Computed values

With r²SCAN0, we obtain for CuCdSe₂O₆ (P2₁/c, No. 14) an average volume per atom of 14.1 Å^3/atom. When CuCdSe2O6 (P21/c) is measured, the volume is 14.13 Å³/atom (293 K, diffraction).
Calculations on L12 Au₃Pd (Pm-3m, No. 221) with BEEF-vdW yield an average volume per atom of 17.9 Å^3/atom.